Computed values

crystal & symmetry & system & method & average volume per atom [Å3/atom] & expt. \\
\hline
L12 MgAg3 & - & - & TPSS & 17.5 & volume 17.34 Å³/atom (diffraction) \\
W4GaS8 & F-43m, cubic & +1.5% biaxial strain in the (001) plane & PET-OMAD-S (machine-learned potential) & 17.6 & - \\